DFT results

Formula	Symmetry	Functional	Mean atomic volume [Å3/atom]	measured
Zr2N2Po	Pnma	r2SCAN+rVV10	18.9	-
GeF2	P212121	r²SCAN	16.3	volume 16.73 Å³/atom (diffraction)
LiAlTeSe	Pna21	r2SCAN+rVV10	26.3	-
cubic PtNi3N	#221	r²SCAN	10.8	-
tetragonal BeZn2HgTe4	#121	r2SCAN+rVV10	28.0	-
monoclinic Al2CdSiP4	#7	r2SCAN+rVV10	20.7	-
cubic As4S6	#227	r2SCAN+rVV10	31.9	As4S6 (P21/c): volume 23.14 Å³/atom (diffraction)
TiPdPtAl7	I4mm	r²SCAN	16.5	-
Zr2Ga3	Fdd2	r²SCAN	17.9	volume 17.85 Å³/atom (diffraction)
rhombohedral CrAlO3	#155	HSE	9.0	-
hexagonal CuKSe	#194	r2SCAN+rVV10	23.6	volume 24.06 Å³/atom (diffraction)
trigonal HfTh2Se6	#162	r2SCAN+rVV10	30.6	-
tetragonal GaNi5As	#123	r²SCAN	11.9	-
Ni3Cu2Pb	P4/nmm	r²SCAN	14.4	-
tetragonal MnMo4SiB2	#140	r²SCAN	12.1	-
tetragonal AlGaZrSi	#119	r²SCAN	16.6	-
monoclinic Ga5Bi3O12	#3	r²SCAN	13.4	-
rhombohedral Ga3Ni4Ge4	#166	r²SCAN	14.5	-
Y5Ge4	Cmce	r²SCAN	24.4	Y5Ge4 (Pnma): volume 24.04 Å³/atom (298 K, diffraction)
spinel Co3O4	-	HSE	9.3	volume 9.37 Å³/atom (diffraction)
cubic Pt6YTb	#225	r2SCAN+rVV10	17.0	-
orthorhombic Al2InP3	#36	r2SCAN+rVV10	21.9	-
monoclinic Zr3Sc7Na3S15	#8	r²SCAN	20.6	-
SrGeN2	P212121	GGA-PBEsol	14.1	-
monoclinic Sn5Cu4Ni2	#15	DFT-LDA	16.3	-
monoclinic Sn5In2Zn5N12	#8	r2SCAN+rVV10	13.7	-
monoclinic TaTeI3	#15	HSE	41.8	-
alpha-PbO	#129	HSE06+D3	19.1	volume 19.64 Å³/atom (2 K, diffraction)
trigonal Na3Ge3SbSi2O14	#150	r²SCAN	12.3	-
hexagonal HfCaN2	#194	r²SCAN	13.0	-
orthorhombic GeNb2Mo2S8	#64	r2SCAN+rVV10	19.1	-
hexagonal Mo3Nb4Cs4O14	#174	r²SCAN	15.2	-